Computed values

crystal  symmetry  theory  mean atomic volume [Å^3/atom]  measured
Cs4InAsCl12  P4/mmm, tetragonal  r2SCAN+rVV10  29.5  -
Sr2Cu4Ga3Ge  P-4m2  r²SCAN  18.7  -
Ba2ZnAs2  Cmc21, orthorhombic  r2SCAN+rVV10  31.6  Ba2ZnAs2 (Ibam): volume 30.14 Å³/atom (200 K, diffraction)
CeMg2P2  P-3m1, trigonal  r²SCAN  21.9  -
KAgZrF6  P312, trigonal  r²SCAN  18.4  -
Cs3SbBr7  P4/mbm, tetragonal  r2SCAN+rVV10  39.0  -
Sr2RuGa2  C2/m  r²SCAN  25.8  -
Ba4GeSiS8  Pmc21, orthorhombic  r2SCAN+rVV10  26.4  -
Ba2BiFeSe5  Pnma, orthorhombic  r2SCAN+rVV10  29.6  -
La2Ni3AgSi4  P-4m2, tetragonal  r²SCAN  16.9  -
Li3Y3ZrO8  C222, orthorhombic  r²SCAN  13.2  -
PaTe2Br2  C2/m, monoclinic  r2SCAN+rVV10  32.6  -
Rb2Ni3RhF12  R-3m, rhombohedral  r2SCAN+U  14.9  -
TaRhAu  Imm2, orthorhombic  r²SCAN  16.2  -
Ta2RuB2  P4/mnc, tetragonal  r²SCAN  11.8  -
Ta4Rh5In  P4/mmm  r²SCAN  15.8  -
Cs2CaAg2(SCN)6·2H2O  P21/c, monoclinic  r2SCAN+rVV10  19.1  volume 20.02 Å³/atom (293 K, diffraction)
Rb2NaNiCl6  P-3m1  r2SCAN+U+rVV10  25.9  -
GdMgIn  P-62m, hexagonal  r²SCAN  25.9  -
SrN2Br2  C2/m, monoclinic  r2SCAN+rVV10  32.3  -
Rb2KUO4  C2/m, monoclinic  r2SCAN+U  18.6  -
BaPd2F8  C2/m, monoclinic  r²SCAN  15.8  -
Ti3Pt3Zn2  Immm  r²SCAN  14.9  -
PuP4O12  C2/m, monoclinic  r2SCAN+U  13.2  -